Computed values

We ran DFT-r2SCAN on Ta2PbO6 in P-31m and found that its atomic volume is 15 Å3/atom.

We ran DFT-r2SCAN on SrMgPd2Si2 in P-3m1 and found that its atomic volume is 19 Å3/atom.

When RhSrCl6 in R-3m is calculated with SevenNet-0 (machine-learned potential), the atomic volume is 29 Å3/atom.

When InPd2Zn in Fm-3m is calculated with DFT-HSE06, the atomic volume is 16 Å3/atom.

We ran DFT-r2SCAN on pyrochlore Sn2Bi2O7 in Fd-3m (uniaxial [110] strain of +1%) and found that its atomic volume is 14 Å3/atom.

When Hf2SSeTe2 in Pmm2 (pressurized to 1 GPa) is calculated with BEEF-vdW, the atomic volume is 29 Å3/atom.

When Pt5Fe in P4/mmm is calculated with DFT-r2SCAN (remark: doubtful), the atomic volume is 15 Å3/atom.

When In3GaAs2Sb2 in Fmm2 (-0.75% biaxial strain in the (001) plane) is calculated with DFT-PBEsol, the atomic volume is 29 Å3/atom.

When Co3RuMo2 in R-3m is calculated with DFT-r2SCAN, the atomic volume is 13 Å3/atom.

When W2Al2O7 in C2/m (pressurized to 10 GPa) is calculated with DFT-HSE06, the atomic volume is 10 Å3/atom.

When PtCo in Amm2 is calculated with EAM (force field), the atomic volume is 13 Å3/atom. In the lab, PtCo (P4/mmm) shows a volume of 13.34 Å³/atom (diffraction).

We ran DFT-PBEsol on Zn4HgTe5 in R3m and found that its atomic volume is 29 Å3/atom.

We ran DFT-r2SCAN on YScSe2O6F2 in Pm and found that its atomic volume is 16 Å3/atom.

We ran MACE-MPA-0 (machine-learned potential) on Ba2OHI in P-1 (P-1 ordered phase, 43% dissimilar pairs) and found that its atomic volume is 31 Å3/atom.

We ran CHGNet 0.3.0 (machine-learned potential) on Mo4MnGaSe8 in F-43m and found that its atomic volume is 20 Å3/atom.

When UNi5 in F-43m (+3% biaxial strain in the (111) plane) is calculated with DFT-r2SCAN, the atomic volume is 13 Å3/atom.

When Ba2Pd2TeSeO12 in C2 is calculated with r²SCAN+rVV10, the atomic volume is 15 Å3/atom.

We ran Stillinger-Weber (force field) on Zn4HgS3Se2 in Imm2 (under biaxial strain of +1.2% in the (100) plane) and found that its atomic volume is 22 Å3/atom.

We ran PET-OMat-S (machine-learned potential) on Pt3CuAl4 in Pmmm and found that its atomic volume is 14 Å3/atom.

When Pt3Pd2Co4Fe in Pmm2 (pressurized to 5 GPa) is calculated with EAM (force field), the atomic volume is 13 Å3/atom.

When C28H16N2 in C2/c (pressurized to 6 GPa) is calculated with DFT (LDA), the atomic volume is 8 Å3/atom. Experimentally, C28H16N2 (C2/c) at ambient pressure has a volume of 10.38 Å³/atom (190 K, diffraction).

When C18H4Cl4As4S4 in P-1 (uniaxial [001] strain of +1.5%) is calculated with rVV10, the atomic volume is 16 Å3/atom.

When MgZn6S6Se in R3m (at 1.5 GPa) is calculated with DFT-HSE06, the atomic volume is 20 Å3/atom.

When Sr2CaRuO6 in I4/m (-1.6% biaxial strain in the (001) plane) is calculated with HSE12s, the atomic volume is 13 Å3/atom.